crystal; symmetry; case; experiment; method; remark; result
rock salt Al0.67Sc0.33N with Lu on 12.5% of the cation sites; -; stress-free, one quasi-random Al26Sc16Lu6N48 cell; -; r2SCAN; not checked against measurements; a-axis lattice parameter 4.323 angstrom
anatase TiO2 with 4 Sc for Ti and 4 Sb for Ti in 8 formula units; -; lowest arrangement found, stress-free, space group I-4m2, the ideal anatase cell's axes a ≤ b; -; PBEsol; not checked against measurements; "cell length a 3.926 angstrom; b-axis length 3.926 angstrom; c 10.417 angstrom; volume per formula unit 40.14 Å³"
rutile TiO2 with 2 Y for Ti and 2 interstitial H in 8 formula units; -; lowest arrangement found, stress-free, space group Ima2, the ideal rutile cell's axes a ≤ b; -; PBEsol; not checked against measurements; "cell length a 4.758 angstrom; b-axis length 4.758 angstrom; c 3.117 angstrom; volume per formula unit 35.15 Å³; maximum deviation of the cell angles from 90° 4.9 °"
Li-Rh-In compound LiRhIn2; Fm-3m; -; -; RPBE; -; a-axis length 6.592 angstrom
vacancy-compensated Fe-doped Pca2₁ ZrO2, Fe on 12.5% of cation sites and vacancies on 3.12% of O sites; -; stress-free, one quasi-random Zr28Fe4O62 cell; -; HSE06; "not checked against measurements; the polar phase is strongly distorted"; "a-axis lattice parameter 5.266 angstrom; b-axis lattice constant 5.043 angstrom; lattice parameter c 5.081 angstrom"
vacancy-compensated Be-doped Pca2₁ ZrO2, Be on 9.38% of cation sites and vacancies on 4.69% of O sites; -; stress-free, one quasi-random Zr29Be3O61 cell; -; PBEsol; "not checked against measurements; a more distorted form of the stress-free polar phase is lower"; "a-axis lattice parameter 5.235 angstrom; b-axis lattice constant 5.058 angstrom; lattice parameter c 5.073 angstrom"
Ba-substituted perovskite SrTiO3 (3 Ba on Sr sites per 4 formula units); -; lowest arrangement found, (110) film clamped to the lattice of SrRuO3, space group Pmm2, pseudocubic axes a ≤ b; -; r2SCAN+rVV10; "not checked against measurements; for one orientation of the dopants"; "cell length a 3.967 angstrom; b-axis length 3.967 angstrom; c 3.910 angstrom; volume per formula unit 61.51 Å³; avg. ∠M–X–M (X = anion linking MX₆ octahedra) 173.8 °; maximum deviation of the cell angles from 90° 1.7 °"
random zinc-blende Cd0.5Hg0.5Te alloy; -; -; -; r2SCAN; -; "a-axis lattice constant 6.565 angstrom; mean d(Cd-Te) 2.839 angstrom; mean d(Hg-Te) 2.846 angstrom"
o-Hf0.5Zr0.5O2 (Pca2₁, polar); -; (111) film at -1% biaxial strain, one quasi-random Hf16Zr16O64 cell; -; r2SCAN+rVV10; not checked against measurements; "a-axis lattice parameter 5.225 angstrom; b-axis lattice constant 5.023 angstrom; lattice parameter c 5.047 angstrom"
polar orthorhombic (Pca21) Hf0.5Zr0.5O2 with Ca on 3.12% of the cation sites and compensating vacancies on 1.56% of the O sites; -; (001) film at +2% biaxial strain, one quasi-random Zr16Hf15CaO63 cell; -; LDA; not checked against measurements; "a-axis lattice parameter 5.303 angstrom; b-axis lattice constant 5.101 angstrom; lattice parameter c 4.969 angstrom"
Nb2AlC MAX phase; P63/mmc; -; a = 3.107, c = 13.888 Å (X-ray diffraction); r2SCAN; -; "a-axis length 3.105 angstrom; c 13.949 angstrom"
wurtzite GaN with 4.17% B on the cation sublattice; -; (0001) film at -1% biaxial strain, one quasi-random Ga46B2N48 cell; -; LDA; not checked against measurements; "a-axis lattice parameter 3.095 angstrom; lattice parameter c 5.125 angstrom"
layered hexagonal (held flat) Al0.75Sc0.25N with B on 8.33% of the cation sites; -; stress-free, one quasi-random Al32Sc12B4N48 cell; -; PBEsol; not checked against measurements; "a-axis lattice parameter 3.356 angstrom; lattice parameter c 4.323 angstrom"
polar orthorhombic (Pca21) ZrO2 with Ba on 3.12% of the cation sites and Nb on 6.25% of the cation sites; -; stress-free, one quasi-random Zr29Nb2BaO64 cell; -; LDA; not checked against measurements; "a-axis lattice parameter 5.227 angstrom; b-axis lattice constant 5.032 angstrom; lattice parameter c 5.047 angstrom"
zinc blende Al0.75Sc0.25N with Zn on 8.33% of the cation sites and Si on 8.33% of the cation sites; -; stress-free, one quasi-random Al28Sc12Si4Zn4N48 cell; -; r2SCAN; not checked against measurements; a-axis lattice parameter 4.495 angstrom
polar orthorhombic Hf0.5Zr0.5O2 (space group Pca2_1) with 6.25% of the cations replaced by Ba and 12.5% by Ta; -; stress-free, one quasi-random Hf13Zr13Ta4Ba2O64 cell; -; HSE06; not checked against measurements; "a-axis lattice parameter 5.305 angstrom; b-axis lattice constant 5.088 angstrom; lattice parameter c 5.101 angstrom"